Calculated properties

* tetragonal FeRhPd2 (P4/mmm), on the lattice of FeRhNi2: PBEsol c12 404.7 GPa, c13 406.4 GPa, c33 619.6 GPa, c44 236.5 GPa, maximum spin magnetic moment on a single atom 2.848 Bohr magnetons, isotropic Poisson ratio (VRH) 0.340
* tetragonal MnFePd2 (I4/mmm), on the lattice of TiFePd2: r2SCAN c12 136.3 GPa, c13 130.0 GPa, c33 203.3 GPa, c44 48.63 GPa, maximum spin magnetic moment on a single atom 4.080 Bohr magnetons, isotropic Poisson ratio (VRH) 0.370
* cubic MnRhTe (F-43m): r2SCAN c12 97.97 GPa, c44 33.65 GPa, maximum spin magnetic moment on a single atom 4.066 Bohr magnetons, isotropic Poisson ratio (VRH) 0.382, polycrystalline longitudinal sound velocity 4.318 km s⁻¹, transverse elastic wave velocity in the polycrystal 1.889 km s⁻¹
* rhombohedral FePt3 (R-3m), on the lattice of MoPt3: r2SCAN c12 136.1 GPa, c13 136.7 GPa, c33 264.4 GPa, c44 37.38 GPa, maximum spin magnetic moment on a single atom 3.335 Bohr magnetons, isotropic Poisson ratio (VRH) 0.355; vs measured: unstrained FePt3 (Pm-3m): ordered moment 3.3 μB (for Fe, neutron diffraction)
* cubic Fe3Si (Fm-3m): PBEsol c12 186.2 GPa, c44 163.7 GPa, maximum spin magnetic moment on a single atom 2.482 Bohr magnetons, isotropic Poisson ratio (VRH) 0.290; vs measured: C12 156 GPa (single crystal, 293 K, ultrasonic), C44 135 GPa (single crystal, 293 K, ultrasonic), ordered moment 2.23 μB (DO3, for Fe, D site, 8 nearest Fe neighbours, neutron diffraction)
* tetragonal FePd2Ga (P4/mmm): LDA c12 178.2 GPa, c13 170.0 GPa, c33 261.9 GPa, c44 75.97 GPa, maximum spin magnetic moment on a single atom 2.772 Bohr magnetons, local orbital moment on the most magnetic species 0.125 Bohr magnetons
* ZrTiCo2 (Fm-3m): N12 c12 125.9 GPa, c44 30.46 GPa, maximum spin magnetic moment on a single atom 0.647 Bohr magnetons, isotropic Poisson ratio (VRH) 0.400, polycrystalline longitudinal sound velocity 5.049 km s⁻¹, transverse elastic wave velocity in the polycrystal 2.063 km s⁻¹
* cubic MnRu2Zn (Fm-3m): r2SCAN (remark: not the ground state; doubtful) c12 169.2 GPa, c44 141.5 GPa, maximum spin magnetic moment on a single atom 3.329 Bohr magnetons, isotropic Poisson ratio (VRH) 0.311, polycrystalline longitudinal sound velocity 5.521 km s⁻¹, transverse elastic wave velocity in the polycrystal 2.890 km s⁻¹
* tetragonal Pt2CuAl4 (I4/mmm): PBEsol (remark: doubtful) c12 53.18 GPa
* Heusler FeCo2In: BEEF-vdW c12 125.8 GPa, c44 88.08 GPa, maximum spin magnetic moment on a single atom 2.846 Bohr magnetons, isotropic Poisson ratio (VRH) 0.319, polycrystalline longitudinal sound velocity 5.119 km s⁻¹, transverse elastic wave velocity in the polycrystal 2.638 km s⁻¹
* PtCo3 (Pm-3m): PBEsol c12 193.3 GPa, c44 164.2 GPa, maximum spin magnetic moment on a single atom 1.730 Bohr magnetons, isotropic Poisson ratio (VRH) 0.294, polycrystalline longitudinal sound velocity 5.412 km s⁻¹, transverse elastic wave velocity in the polycrystal 2.922 km s⁻¹
* tetragonal ZrMnPt2 (P4/mmm): PBEsol c12 159.1 GPa, c13 156.3 GPa, c33 359.3 GPa, c44 119.8 GPa, maximum spin magnetic moment on a single atom 2.943 Bohr magnetons, local orbital moment on the most magnetic species 0.034 Bohr magnetons